Calculated properties

monoclinic KNO2 (Cm, No. 8) | DFT (r2SCAN) | high-frequency relative permittivity 2.05 | frequency of the lowest Γ-point optical mode 87 1/cm | top of the phonon spectrum at Γ with the LO–TO correction applied 1361 1/cm | lowest polar phonon frequency 87 1/cm | static birefringence 0.49
Li2Si3O7 (Cmc21) | DFT (r2SCAN) | high-frequency relative permittivity 2.42
CsAlGeS4 (I-4) | DFT (r2SCAN) | high-frequency relative permittivity 3.71
SbI3 (C2/m) | DFT (r2SCAN) | high-frequency relative permittivity 6.55; vs experiment: SbI3 (R-3): electronic permittivity 5.3 (in the basal plane)
AgI (R3m) | DFT (r2SCAN) | high-frequency relative permittivity 6.07 | frequency of the lowest Γ-point optical mode 29 1/cm | top of the phonon spectrum at Γ with the LO–TO correction applied 119 1/cm | mean infrared-active phonon frequency 63 1/cm; vs experiment: AgI (zinc blende, F-43m): electronic permittivity 4.72
rhombohedral Ho4O5Cl2 (R-3m, No. 166) | DFT (r2SCAN) | high-frequency relative permittivity 3.66
monoclinic Na2SO4·H2O (P2_1, No. 4) | DFT (r2SCAN) | high-frequency relative permittivity 1.97 | frequency of the lowest Γ-point optical mode -36 1/cm | top of the phonon spectrum at Γ with the LO–TO correction applied 3684 1/cm